DFT results

- NaLiSc2Te4 (I-4), on the lattice of NaLiGa2Te4: HSE calculated band gap E$_g$ 2.64 eV
- beta-gallia, ε_[010] = -1%, uniaxial: PET-MAD-S 1.6 (machine-learned potential) cell volume per atom 10.5 Å^3/atom [experiment: unstrained Ga2O3 (C2/m): volume = 10.44 Å³/atom (273 K, diffraction)]
- TaMo6 (R-3m): EAM (force field) cell volume per atom 15.9 Å^3/atom
- hexagonal TiZrB$_4$ (P6/mmm), periodic 1/1 multilayer: r²SCAN electronic DOS in a window of about ±0.4 eV centered on the Fermi energy 0.126 states/eV per atom, free-carrier plasma energy averaged over all directions 4.062 eV, intraband plasma frequency ω$_p$ (E ∥ ab) 4.230 eV, Drude plasma energy ħω_p along the c axis 3.703 eV, ρ × λ (directional average) 22.78 10⁻¹⁶ Ω m², ρ$_{0λ}$ within the basal plane 20.41 10⁻¹⁶ Ω m²